Simulation summary

BiScBa2O6 (R-3, #148), neutral lithium interstitial defect, supercell of 30 atoms by optB88-vdW (remark: doubtful: the moment doesn't fit the electron count, so bands are partly filled on this k-mesh) → total spin moment per cell 0.637 Bohr magnetons, largest local magnetic moment (spin contribution) 0.115 Bohr magnetons
ZrFe6Ge6 (P6/mmm) by r2SCAN (remark: not the ground state) → electronic DOS in a window of about ±0.4 eV centered on the Fermi energy 0.490 states/eV per atom, spin polarization P close to the Fermi level -13.64 %, largest local magnetic moment (spin contribution) 2.351 Bohr magnetons; vs expt.: ordered moment 1.96 μB (for Fe, 2 K, powder neutron diffraction)
SnTi2TaS8 (P2/m, #10) by BEEF-vdW → theoretical E_gap 0.0 eV
HgCdSSe(100) slab (Pmn21, #31), t_film = 8.5 Å by BEEF-vdW → ionisation energy 6.0 eV
SnPbS2 (P21/c, #14), nanosheet, layer count 2 by LDA → conduction band minimum below the vacuum level 3.5 eV
MoWS3Se (P2/m, #10), nanosheet, layer number N = 1 by SevenNet-l3i5+D3(BJ) (machine-learned potential) → energy of cleavage 0.6 J m-2
CuCaO2(110) slab (Cmmm, #65), t_film = 13.5 Å by HSE06 → electronic DOS in a window of about ±0.2 eV centered on the Fermi energy 0.177 states/eV per atom
Ag5Pt3 (R-3m, #166), neutral hydrogen interstitial defect, 32-site supercell, μ_Pt at the Pt-rich limit by r2SCAN (remark: doubtful) → E_f 0.0 eV
RhLaAsF(101) slab (P4/nmm, #129), t_film = 3.6 Å by r2SCAN → ionisation energy 3.7 eV
Mg4La4Zn3CdIn4 (P-43m) by HSE06 → enthalpy of formation -0.4 eV per atom
ZrTiSe3Te (P3m1), Nb substituting for Ti, 1 in 4 by HSE12s → electronic DOS in a window of about ±0.4 eV centered on the Fermi energy 0.261 states/eV per atom
CrMgO3 (R-3, #148), gallium-for-chromium substitution, 1 in every 8 substituted by r2SCAN+rVV10 → electronic DOS in a window of about ±0.4 eV centered on the Fermi energy 0.254 states/eV per atom, spin polarization P close to the Fermi level 100 %, total spin moment per cell 13 Bohr magnetons, largest local magnetic moment (spin contribution) 1.718 Bohr magnetons
Zr5W (P-1) by PBEsol → electronic DOS in a window of about ±0.4 eV centered on the Fermi energy 1.332 states/eV per atom
VNbTi2O8 (Immm, #71), ruthenium-for-titanium substitution, 1 in every 8 substituted by r2SCAN (remark: doubtful) → total spin moment per cell 6 Bohr magnetons, largest local magnetic moment (spin contribution) 1.455 Bohr magnetons
Bi4SiGeO10 (Cm, #8) by PBEsol → electron effective mass m* 0.50 m_0
PbSnSSe (Pm) by LDA (remark: doubtful: it includes the strain energy of another functional's geometry) → enthalpy of formation -0.5 eV per atom
Y5NiPb3 (P63/mcm), neutral Pb vacancy, 36-atom cell, from the pure elements by PET-OMat-S (machine-learned potential) → E_f 2.4 eV
BiSc3Te2 (I4/mmm, #139) by PBEsol (remark: without LO-TO splitting) → highest-frequency Γ mode without LO–TO splitting 214 cm^-1
GaBa6Sb2 (P31m, #157), neutral gallium on the antimony site, supercell of 27 atoms by r2SCAN → electronic DOS in a window of about ±0.4 eV centered on the Fermi energy 0.733 states/eV per atom
MgMn2SnO6 (R3), neutral Sn-on-Mn antisite (site 1 of 2), 40-atom cell, from the pure elements by LDA (remark: doubtful: it includes the strain energy of another functional's geometry) → E_f 0.8 eV
HgCdMgS3(010) slab (Imm2, #44), t_film = 4.1 Å by MS-PBEl → ionisation energy 5.8 eV
Pb8Te, (001)-cut slab, roughly 10 Å in thickness, outermost Pb sites occupied by Sn by HSE06 (remark: doubtful: this k-mesh is coarse for a metal) → WF 4.2 eV
Ga6N2PAs3 (P1, #1), neutral oxygen interstitial defect, 24-atom supercell, elemental reference states by HSE06 (remark: doubtful: it includes the strain energy of another functional's geometry) → E_f -1.5 eV
Sn4Cu4AuPd3 (I4mm, #107) by OFR2 (remark: doubtful) → electronic DOS in a window of about ±0.4 eV centered on the Fermi energy 0.416 states/eV per atom